DFT results

According to SevenNet-0 (machine-learned potential), rhombohedral Bi in R-3m has an atomic volume of 35.9 Å³ per atom. In the lab, Bi (R-3m) shows a volume of 35.39 Å³/atom (diffraction).
According to GGA-PBEsol, a two-dimensional crystal of CdMnBr2Cl2 has a maximum local spin moment of 4.424 μB and a ΔE_mix vs. isostructural 2D CdMnCl4 and 2D CdMnBr4 of -0.011 meV atom⁻¹.
At the GGA-PBE level, a (110)-oriented slab of LiAl (thickness ≈ 11 Å) shows a unit-cell parameter a of 4.501 Å, a unit-cell parameter b of 6.366 Å, a ⟨d_NN⟩ of 2.722 Å and a vertical height h between the lowest and highest atoms of 9.330 Å.
According to AM05, an Ag substitutional on Ru in LaRu2P2 in I4/mmm (25% Ag substitution) has a D(E) averaged from about 0.4 eV below to about 0.4 eV above E_F of 0.673 states/eV per atom.
According to r2SCAN meta-GGA, the (10-10) surface of ZrN in P63/mmc (11.0 Å film) has a work function Φ of 3.58 eV. Measurements on ZrN (Fm-3m) find a work function of 3.9 eV.
At the PBEsol+D3 level, a wurtzite HgTe(10-10) slab (8.0 Å thick layer) shows an IP of 5.02 eV. Experimentally, HgTe (F-43m) has an ionisation energy of 5.5 eV (photoelectric threshold).
According to GGA-PBE, VNbO4 in Imm2 (remark: doubtful) has a D(E) averaged from about 0.2 eV below to about 0.2 eV above E_F of 0.174 states/eV per atom and a spin polarization near the Fermi level of 85.49 %.
According to GGA-PBE, orthorhombic SnS in Pnma has a formation energy from the elements of -0.46 eV/atom. Experiment gives SnS (Pnma) a formation enthalpy of -100 kJ/mol (298 K).